Simulation summary

Crystal; Space group; System; measured; Method; Remark; Result
TiFeCoSi; F-43m; neutral vacancy on the cobalt sublattice (V_Co); -; r2SCAN meta-GGA; -; change in net magnetic moment per vacancy 1.93 Bohr magnetons
AgZn2InTe4; I-4; (102) surface plane; -; r2SCAN meta-GGA; may be polar; surface energy σ 0.39 J m⁻²
BiAuO2; R-3m; -; -; r2SCAN meta-GGA; -; "shear elastic modulus 16 GPa; Young's modulus (Y) 45 GPa"
GaTaF6; Fm-3m; -; -; r2SCAN meta-GGA; -; ΔHf -3.04 eV per atom
tetragonal AgGaS2; -; neutral vacancy on the silver sublattice (V_Ag), μ_Ag at the Ag-rich limit; -; r2SCAN+rVV10; -; E_f 0.97 eV
SnIrO4; Cmmm; -; -; r2SCAN meta-GGA; -; "shear elastic modulus 91 GPa; Young's modulus (Y) 241 GPa"
Y3Te2; C2/m; -; -; r2SCAN+rVV10; -; bulk elastic modulus 57 GPa
Gd3(BO3)2(OH)3; Cc; -; -; an estimate of Ce³⁺'s light (r2SCAN+U ΔSCF and a learned potential's force constants); -; "predicted Stokes shift ΔS of the Ce³⁺ activator 0.77 eV; estimated spectral width of each of the two luminescence bands of trivalent cerium at 300 K 359 meV"
thortveitite-type In2Si2O7; -; carbon at an interstitial site (C_i); -; r2SCAN, against HSE06's band edges; -; "EC − ED 1.78 eV; acceptor transition level relative to the valence band maximum 4.16 eV; min(ET − EV, EC − ET) for the deepest defect level 1.78 eV"
CdBe4Te5; I-4m2; P on Te's site; -; r2SCAN+rVV10, against HSE06's band edges; -; "acceptor transition level relative to the valence band maximum 0.21 eV; min(ET − EV, EC − ET) for the deepest defect level 0.21 eV"
Ti3AlC4; Pm-3m; dilute Cu solute; -; r2SCAN meta-GGA; -; "solution energy of Cu relative to its pure element 1.15 eV; solution energy of Cu at the solubility limit 1.31 eV; Cu solute misfit volume ΔV 9.4 Å³; solution enthalpy difference (at saturation minus from the element) 0.16 eV"
YPdCd2; Cmcm; (130) surface plane; -; r2SCAN meta-GGA; -; surface energy σ 1.07 J m⁻²
Sm3GaO6; Cmc21; -; -; DFT (PBEsol); -; f-electron excitation energy to the unoccupied bands in the Hubbard-I approximation 6.8 eV
SmCr4Al8; I4/mmm; -; -; r2SCAN+rVV10; -; A({001})/A_total from the Wulff construction 2.2 %
MoAs; P-6m2; (11-21) surface; -; r2SCAN meta-GGA; -; surface energy σ 1.68 J m⁻²
ThMgPb; I4/mmm; (001) surface plane; -; RPBE; -; Ead of N using RPBE -1.27 eV
Ca3Pt4ZnAl6; Immm; -; -; r2SCAN meta-GGA; -; "shear elastic modulus 45 GPa; Young's modulus (Y) 114 GPa"
Sr12Co10O27; P1; -; -; r2SCAN meta-GGA; -; "shear elastic modulus 50 GPa; Young's modulus (Y) 128 GPa"
Ag2MoO4; Fd-3m; -; -; r2SCAN+U+rVV10; -; bulk elastic modulus 92 GPa
Li2CuW2O8; P-1; -; -; r2SCAN+U; -; bulk elastic modulus 92 GPa
NaLi2AsO4; Pmn21; (010) surface plane; -; r2SCAN meta-GGA; -; surface energy σ 0.48 J m⁻²
NiIrSi; Pnma; (210) surface plane; -; the study of adsorption in HSE06+D4 (starting from r2SCAN's structures); -; "energy change on hydrogen adsorption using the HSE06 hybrid functional with Grimme's D4 dispersion -0.83 eV; CO adsorption energy (HSE06+D4) -2.427 eV; HSE06+D4 adsorption energy difference ΔE_H* − ΔE_CO* 1.60 eV"
Co3Ni; P63/mmc; phosphorus at an interstitial site (P_i); -; r2SCAN meta-GGA; -; "binding energy Eb of one inserted P atom -2.19 eV; relaxation volume Ω_rel of an interstitial phosphorus atom 19.0 Å³; difference in total cell magnetic moment (with minus without one interstitial P atom) 0.76 Bohr magnetons"
Cs2Sr2(CO3)3; I213; -; -; r2SCAN+rVV10; -; computed E_gap 5.23 eV
ZrMoMn; Imma; (103) surface plane; -; r2SCAN meta-GGA; -; workfunction 3.75 eV
4H-BaRhO3; P63/mmc; -; volume 13.78 Å³/atom (diffraction); r2SCAN meta-GGA; -; mean atomic volume 13.8 Å3/atom
keithconnite (Pd20Te7); -; -; -; RPBE; +4.21 eV on another face; E_ads of OOH (RPBE) 3.91 eV
PtIn7Se20; P1; -; -; r2SCAN+rVV10; -; mean atomic volume 27.9 Å3/atom
NiCo3Sb3S5; R3; -; -; r2SCAN meta-GGA; -; "calculated density 6.43 g/cm^3; E_hull (compound itself excluded from the hull) 90 meV atom⁻¹; cohesive energy per atom 3.75 eV per atom; density of states at the Fermi level 0.25 per eV per atom"
TaTeCl9; C2/c; antimony at the tellurium position (Sb_Te); -; r2SCAN+rVV10, against HSE06's band edges; -; "min(ET − EV, EC − ET) for the deepest defect level 1.66 eV; dopant acceptor ionisation energy from the valence-band edge 2.07 eV"
AgC2S2O6F6; P-1; -; -; HSE06 hybrid DFT; -; computed minimum direct band gap 2.22 eV
Ho2Rh3In; R-3m; -; -; r2SCAN meta-GGA; -; mean atomic volume 18.8 Å3/atom